DFT results

Ti10Ge7 (P-31m) by r2SCAN meta-GGA => average volume per atom 15.9 A^3/atom
Nb5Sb (Cmmm) by r2SCAN meta-GGA => average volume per atom 18.5 A^3/atom
Cu2Zn5 (C2/c) by r2SCAN meta-GGA => average volume per atom 13.1 A^3/atom
LiBr·2H2O (P21/c, no. 14) by r2SCAN+rVV10 => average volume per atom 10.7 A^3/atom
CrGa2O8Sb (Cmmm, no. 65) by r2SCAN+U => average volume per atom 10.2 A^3/atom
sodium thulium scandium selenide (Na3Tm2ScSe6) (C2/m, no. 12) by r2SCAN meta-GGA => average volume per atom 24.2 A^3/atom
rubidium uranium plutonium selenide (Rb2UPu2Se6) (C2/m, no. 12) by r2SCAN+rVV10 => average volume per atom 33.9 A^3/atom
intermetallic Y5NiRh4 (P4/mmm, no. 123) by r2SCAN meta-GGA => average volume per atom 19.8 A^3/atom
intermetallic Au2Zn4Sn (P42/mnm, no. 136) by r2SCAN meta-GGA => average volume per atom 17.9 A^3/atom
strontium gallium bismuth antimonide (Sr2GaBiSb) (Pmmn, no. 59) by r2SCAN+rVV10 => average volume per atom 33.5 A^3/atom
Ca4NTe2 (I4/mmm) by r2SCAN+rVV10 => average volume per atom 25.6 A^3/atom
Cl6Cu2GeRb2 (C2/m, no. 12) by r2SCAN+rVV10 => average volume per atom 26.3 A^3/atom
intermetallic MoFe2Pt (I-4m2, no. 119) by r2SCAN meta-GGA => average volume per atom 13.6 A^3/atom
intermetallic Y8CoAl3 (P63mc, no. 186) by r2SCAN meta-GGA => average volume per atom 26.1 A^3/atom
scandium iridium germanide (Sc2IrGe2) (P4/mbm, no. 127) by r2SCAN meta-GGA => average volume per atom 17.3 A^3/atom
PoRb2Se4 (C2/m, no. 12) by r2SCAN+rVV10 => average volume per atom 32.5 A^3/atom
CrB-type PtZr by r2SCAN meta-GGA => average volume per atom 19.1 A^3/atom; vs measured: PtZr (Pm-3m): volume 18.13 Å³/atom (diffraction)
cerium rhodium silicide (Ce3Rh4Si4) (Immm, no. 71) by r2SCAN meta-GGA => average volume per atom 18.7 A^3/atom
Cs2SrPbF6 (Fm-3m) by r2SCAN meta-GGA => average volume per atom 22.1 A^3/atom
intermetallic Ti3RhIr2 (Cmmm, no. 65) by r2SCAN meta-GGA => average volume per atom 14.8 A^3/atom
vanadium nickel phosphide (V2NiP3) (C2/m, no. 12) by r2SCAN meta-GGA => average volume per atom 13.3 A^3/atom
intermetallic La4CoAu (C2/c, no. 15) by r2SCAN meta-GGA => average volume per atom 31.1 A^3/atom
intermetallic Ca2IrCu3 (R-3m, no. 166) by r2SCAN meta-GGA => average volume per atom 16.8 A^3/atom
Ba4GeI3 (P2/c, no. 13) by r2SCAN+rVV10 => average volume per atom 42.6 A^3/atom